Calculated properties

Q: What does r2SCAN+rVV10 give for NaSr5Ca2MnMo7O32 [No. 3]?
A: The incompressibility is 73 GPa.

As measured, Ca2C3 (monoclinic C2/m) has a bulk modulus of 84 GPa (synchrotron powder XRD on decompression).
Q: What does r2SCAN give for Ca2C3 [No. 205]?
A: The incompressibility is 66 GPa.

Task: estimate the r2SCAN+D4 result for V3SbTe2 [Cmcm].
Answer: incompressibility 75 GPa

Task: estimate the r2SCAN result for V4Ga2C3 [No. 194].
Answer: incompressibility 205 GPa